DFT results

Compound, Symmetry, Functional, Volume [Å³/atom], measured
GaAl₃PAs₂Sb, P1, GFN1-xTB (tight binding), 22.9, -
Cs3KAg4F12, P422, PBEsol, 16.9, -
SnHgCu₂Se₃S, Cm, PBEsol, 23.4, -
AgY₅Se₄, C2/m, PBEsol, 23.4, -
SnAg₃, P6₃/mmc, PBEsol, 18.2, SnAg3 (Pmmn): volume 18.49 Å³/atom (diffraction)
Nb₂TaHfS₈, C2/m, rVV10, 20.5, -
L12 AlPt₃, -, r²SCAN, 14.7, -
ThCs₂I₆, Fm-3m, PBEsol, 46.7, -